compound; symmetry; method; remark; result; observed
monoclinic Tl2BiP2S7; C2/c, monoclinic; rVV10; -; volume per atom 26 A^3/atom; volume = 25.30 Å³/atom (175 K, diffraction)
orthorhombic BaTi4O9; Pmmn, orthorhombic; PBE; -; static relative permittivity 68; static permittivity = 37 (ceramic)
ferruccite (NaBF4); -; BEEF-vdW; -; calculated band gap 7.8 eV; -
tetragonal ScCu2; I4/mmm, tetragonal; r²SCAN+D4; -; volume per atom 15 A^3/atom; -
CsSnI3; Pnma; rev-vdW-DF2; it relaxed far from the starting structure; E_form -1.0 eV/atom; -
orthorhombic Cd2SnO4; Pbam, orthorhombic; revPBE+D3; -; calculated direct band gap 0.59 eV; -
mullite-type PbAlO(BO3); -; rVV10; -; "shear modulus (isotropic average) 48.6 GPa; polycrystalline elastic modulus E 123 GPa; isotropic Poisson's ratio 0.263; elastic modulus C11 90.0 GPa; elastic modulus C12 36.4 GPa; elastic modulus C13 89.0 GPa"; -
BaY2ZnO5; Pnma; HSE06+D3; -; "cell parameter a 12.194 Å; unit-cell parameter b 5.646 Å; c 6.994 Å"; a = 12.324, b = 5.706, c = 7.068 Å (diffraction, on the paper's own axes)
orthorhombic YGa; Cmcm, orthorhombic; SCAN; -; volume per atom 24 A^3/atom; volume = 23.79 Å³/atom (diffraction)
tetragonal CeB4; P4/mbm, tetragonal; AM05; -; volume per atom 10 A^3/atom; volume = 10.62 Å³/atom (diffraction)
tetragonal GdC2; -; BLYP; -; "cell parameter a 3.820 Å; c 6.327 Å"; a = 3.71, c = 6.26 Å (CaC2 type)
triclinic KAg2SbS3; P-1, triclinic; PBEsol; -; E_form -0.5 eV/atom; -